DFT results

Within r²SCAN, CoCuAl3 (P3m1) is found to have a shear modulus μ of 94 GPa and a Young's modulus of 230 GPa.
AgMg2InTe4 (I-42m) was studied in phonons at Γ and the response to a field (r2SCAN+rVV10), where its DC dielectric constant specified in the AMSET settings equals 8.9 and its effective polar phonon energy equals 25 meV.
Experiment gives Li2 O5 Si2 (Pbcn) a volume of 11.06 Å³/atom (diffraction). Within HSE06, Li2 O5 Si2 (#60) is found to have an atomic volume of 11 Å³ per atom.
I1 K1 O6 Ti1 (#149) was studied in HSE06, where its static dielectric constant equals 9.
Cu1 Ho5 S4 (#12) was studied in HSE06 (remark: 4f levels left out), where its calculated energy gap equals 0.0 eV.
O7 Ta2 Th1 (#12) was studied in HSE06, where its calculated energy gap equals 4.3 eV.
The (101) surface of Cu2Al2Se3S (C2) was studied in r²SCAN, where its surface energy per unit area equals 0.6 J/m2.
Ag3 O4 Y1 (#223) was studied in r²SCAN, where its shear modulus μ equals 13 GPa and its Young's modulus equals 36 GPa.
N3 O1 Sc4 (#65) was studied in r²SCAN, where its rms Fermi velocity equals 7.71 10⁵ m/s, its ω_p,a equals 4.76 eV, its ω_p,b equals 4.78 eV and its intraband plasma frequency for c-axis polarisation equals 4.89 eV.
Within r2SCAN+rVV10, InGa7Sb8 (F-43m) is found to have a volumetric mass density of 5.61 g cm⁻³, an energy relative to the most stable decomposition products of 10 meV atom⁻¹ and a crystal binding energy relative to isolated atoms of 3.08 eV per atom.
Within r²SCAN, spinel CdSc2Se4 is found to have an electronic dielectric permittivity ε_el (r2SCAN meta-GGA) of 7.58.
Within r2SCAN, with independent particles, Ge1 S2 Sc4 (#63) is found to have an imaginary part of the film's refractive index at 365 nm of 2.05 and a film refractive index at 365 nm of 2.21.
Within r²SCAN, the (231) surface of Ba5GeBr4 (I4/m) is found to have a surface energy per unit area of 0.4 J/m2.
Within r2SCAN+U, Cl1 Mo1 O5 P1 Rb1 (#129) is found to have a formation energy per atom of -2.3 eV per atom.
Mo1 O6 V3 (#146) was studied in r2SCAN+U with independent particles and r2SCAN+U's gap, where absorption reaches 1 per μm (remark: 0.41 eV above the gap), where its photon energy at which the absorption coefficient reaches 1 μm⁻¹ equals 1.24 eV.
A (0 0 1)-oriented surface of C1 F1 Pa1 (#12) was studied in r2SCAN+rVV10, where its surface energy per unit area equals 0.5 J/m2.
Within HSE06, FeAlTeO6 (P-31c) is found to have a κ-weighted median phonon MFP (HSE06, BTE, 300 K) of 39.4 nm and a proportion of heat-carrying phonon scattering due to 4-phonon interactions at room temperature (Peierls-Boltzmann equation, HSE06 hybrid functional) of 3.6 %.
A (1 2 1)-oriented surface of olivine Lu2ZnS4 was studied in r²SCAN, where its surface energy per unit area equals 0.8 J/m2.
Within r2SCAN+rVV10, Cd2 S1 Te2 Zn1 (#36) is found to have a shear modulus μ of 18 GPa and a Young's modulus of 48 GPa.
Within r²SCAN, SrZr3N4 (R-3m) is found to have an rms Fermi velocity of 6.87 10⁵ m/s, an ω_p,a of 4.87 eV, an ω_p,b of 4.87 eV and an intraband plasma frequency for c-axis polarisation of 3.94 eV.
BaYCuSe3 (Cmcm) was studied in r²SCAN, where its volumetric mass density equals 5.62 g cm⁻³, its energy relative to the most stable decomposition products equals -60 meV atom⁻¹ and its crystal binding energy relative to isolated atoms equals 4.79 eV per atom.
Within r²SCAN, Rh3Al2B2 (Cmmm) is found to have a net magnetic moment μ of 0.0 μ_B/atom.
Within HSE06+D3, Ca1 Cl1 H1 O1 (#186) (remark: with a line 88% as strong at 351 cm⁻¹) is found to have a wavenumber of the most intense infrared band calculated with HSE06 of 661 cm-1.
Hf3 O4 Zr9 (#155) was studied in Eliashberg theory (on r2SCAN's linear response, with PBEsol's spin-orbit correction), where its Sommerfeld coefficient γ (r2SCAN, SOC-corrected where applicable) equals 14.37 mJ/(mol K²), its superconducting transition temperature from anisotropic Eliashberg theory in r2SCAN, including any correction for spin-orbit coupling equals 0.0 K, its electron-phonon coupling constant λ equals 0.24, its isotropic Eliashberg T_c equals 0.0 K, its λ_ep⟨(ħω)²⟩ in r²SCAN, including any correction for spin–orbit coupling equals 117 meV² and its ω_log (r2SCAN, with any SOC correction) equals 16.8 meV.